Formula, Symmetry, Case, Theory, Remark, Result, experiment
triclinic AgC2S2O6F6, P-1, -, r²SCAN+D3(BJ), -, lattice parameter along the a axis 4.887 Å; c-axis lattice parameter 10.89 Å; calculated density 2.936 g/cm^3; average nearest-neighbor distance 1.437 Å; average distance from S to its 3 nearest neighbors 1.458 Å, "a = 4.912, b = 5.114, c = 11.033 Å (on the paper's own axes)"
hexagonal TiClI3, P63mc, pressurized to 6 GPa, optB88-vdW, -, volume per atom 31 Å^3/atom, -
cubic NiTaSi, F-43m, pressurized to 15 GPa, MACE-MPA-0 (machine-learned potential), -, lowest optical-branch frequency at the BZ center (negative for an imaginary mode) 230.1 cm-1, -
D03 AlFe3, -, "biaxially strained by +3.6% in the (111) plane, cell otherwise fixed", PBEsol, -, D(E) averaged from about 0.2 eV below to about 0.2 eV above EF 0.972 states/eV per atom; average electron speed at the Fermi level 2.383 10⁵ m/s; spin polarization near EF -50.80 %; largest local spin magnetic moment μ_spin 2.445 μB; E_strained − E_unstrained 40.22 meV per atom; direction-averaged in-plane stress σip (positive for tension) 14.49 GPa, "unstrained AlFe3 (D03, Fm-3m): ordered moment = 2.14 μB (for Fe, the other Fe site, not Fe1)"
tetragonal PbSrP, P4/nmm, -, r2SCAN, -, volume per atom 30 Å^3/atom, -
tetragonal Al3Ru2, I4/mmm, uniaxially strained by -1% along [100], PBEsol, -, lowest optical-branch frequency at the BZ center (negative for an imaginary mode) 145.5 cm-1, -
orthorhombic ZnBaO2, Cmcm, (010) in-plane biaxial strain of +2%, AM05, -, E_strained − E_unstrained 5.601 meV per atom; direction-averaged in-plane stress σip (positive for tension) 3.168 GPa, -
rhombohedral Sn2CdPb2S5, R-3m, (0001) in-plane biaxial strain of +0.75%, r²SCAN+rVV10, -, E_strained − E_unstrained 0.769 meV per atom; direction-averaged in-plane stress σip (positive for tension) 0.678 GPa, -
ZrPdCu4, F-43m, -, AM05, -, D(E) averaged from about 0.2 eV below to about 0.2 eV above EF 0.404 states/eV per atom, -
rhombohedral ZnCuPdLa, R3m, (11-20) in-plane biaxial strain of -2.4%, HISS, doubtful, E_strained − E_unstrained 9.727 meV per atom, -
cubic Sc3FeN, Pm-3m, -, PBEsol, -, elastic tensor component C44 68.26 GPa; largest local spin magnetic moment μ_spin 2.154 μB; ν (Hill average) 0.255; longitudinal sound velocity vl (polycrystalline) 6.833 km s⁻¹; aggregate shear-wave velocity VS 3.917 km s⁻¹; ΘD (elastic) 513.2 K, -
orthorhombic CuCsS, Cmcm, -, HSE06, -, calculated VBM–CBM gap 2.7 eV, -
monoclinic Ca2P2O7, C2/m, -, r²SCAN+rVV10, -, volume per atom 13 Å^3/atom, Ca2P2O7 (P41): volume = 12.27 Å³/atom (diffraction)
TiAg2Al3, Pm, on the lattice of TiCu2Al3, LDA, -, calculated VBM–CBM gap 0.0 eV, -
monoclinic In2Y2Se5S, Cm, -, vdW-DF3-opt2, -, volume per atom 28 Å^3/atom, -
rhombohedral TiSn2Se6, R-3, -, LDA, -, D(E) averaged from about 0.2 eV below to about 0.2 eV above EF 0.438 states/eV per atom, -
monoclinic GaAlInP2Sb, Cm, -, r2SCAN, -, volume per atom 25 Å^3/atom, -
CrN2, P63/mmc, -, HSE06, -, volume per atom 8 Å^3/atom, -
cubic Au3SbSe4, P-43m, -, PBEsol, -, ΔHf 0.1 eV per atom, -
tetragonal TiHfSi2S8, I-4m2, -, r2SCAN, -, ΔHf -1.0 eV per atom, -
orthorhombic IrSrGe3, Fmm2, -, SOGGA11, -, volume per atom 21 Å^3/atom, -
Mg2Zr3Cu, P4/mmm, -, r2SCAN, -, "D(E) averaged from about 0.2 eV below to about 0.2 eV above EF 1.057 states/eV per atom; direction-averaged Drude plasma frequency 4.293 eV; in-plane Drude plasma frequency 5.070 eV; Drude plasma frequency for light polarized along c 1.972 eV; product of resistivity and electron mean free path, averaged over directions 10.83 10⁻¹⁶ Ω m²; resistivity–mean free path product in the basal plane 7.809 10⁻¹⁶ Ω m²", -
tetragonal NbZrN2, P4/mmm, +2.25% shear deformation between [110] and [001], PBEsol, -, lowest optical-branch frequency at the BZ center (negative for an imaginary mode) 160.5 cm-1, -
tetragonal Sn2YN3, I4/mmm, -, r2SCAN, -, D(E) averaged from about 0.2 eV below to about 0.2 eV above EF 0.277 states/eV per atom, -